DFT results

ZnCu₂SiSe₂S₂ [C2] | HSE | calculated band gap: 2.06 eV
lithium metagallate [I4̄2d] | DD-r²SCANH with spin-orbit coupling | calculated band gap: 6.79 eV [measured: LiGaO2 (Pna21): band gap 5.6 eV (powder, optical band gap)]